Calculated properties

Within BLYP, strontiofluorite (SrF<sub>2</sub>) is found to have a cell volume per atom of 17.2 Å3/atom. As measured, it has a volume of 16.26 Å³/atom (diffraction).
orthorhombic LuNiSi<sub>3</sub> (Cmmm) was studied in rev-vdW-DF2, where its cell volume per atom equals 15.7 Å3/atom.
D03 Fe<sub>3</sub>Si was studied in DFT-HSE06, where its cell volume per atom equals 12.3 Å3/atom. Measurements on it find a volume of 11.24 Å³/atom (diffraction).
Within vdW-DF2, hexagonal WC is found to have a cell volume per atom of 11.1 Å3/atom. Experimentally, it has a volume of 10.38 Å³/atom (300 K, diffraction).